| Crystal | Space group | Functional | Volume [Å³ per atom] | expt. |
|---|---|---|---|---|
| Al₃NP₂ | Pm | r²SCAN | 16.5 | - |
| zinc-blende SiGe | F-43m | GGA-PBE | 22.1 | - |
| ordered Rb₀.₅Na₀.₅H | P4/mmm | PET-MAD-S 1.6+D3(BJ) (machine-learned potential) | 20.8 | - |
| ZrSnS2Se2 | P2/m | PET-OMat-S+D3(BJ) (machine-learned potential) | 23.8 | - |
| Sc₂InY₂N₅ | Immm | GGA-PBEsol | 12.7 | - |
| bcc Fe | Im-3m | MACE-MPA-0 (machine-learned potential) | 11.9 | volume = 11.76 Å³/atom (298 K, diffraction) |
| ScAlGa₆O₁₂ | P1 | r²SCAN | 10.7 | - |
| InAl₂N₃ | Cm | GGA-PBEsol | 12.0 | - |
| Ag | - | GGA-PBEsol | 16.6 | volume = 16.87 Å³/atom (diffraction) |
| rock salt HfC | Fm-3m | SevenNet-l3i5 (machine-learned potential) | 12.6 | - |
| CSi₅ | C2/m | GFN1-xTB (tight binding) | 18.1 | - |
| ordered Ge₀.₇₅Si₀.₂₅ | R3m | r²SCAN | 22.1 | - |